Simulation summary

## Au₂GaMg (Fm-3m, cubic)
r2SCAN results
volume: 16.9 Å³/atom
experiment: Au2GaMg (P63/mmc): volume = 17.91 Å³/atom (297 K, diffraction)

## HfSe₃ (hafnium triselenide) (P2₁/m, monoclinic), uniaxial [100] strain of +1%
HSE06+D3 results
lattice constant a: 5.421 Å
lattice constant b: 3.705 Å
lattice constant c: 9.593 Å
density: 7.219 g/cm³
mean distance to the nearest neighbour: 2.518 Å
shortest distance from Se to its first shell of neighbours: 2.343 Å
experiment: HfSe3 (P21/m): a = 5.379 Å (295 K, powder X-ray diffraction, on the paper's own axes)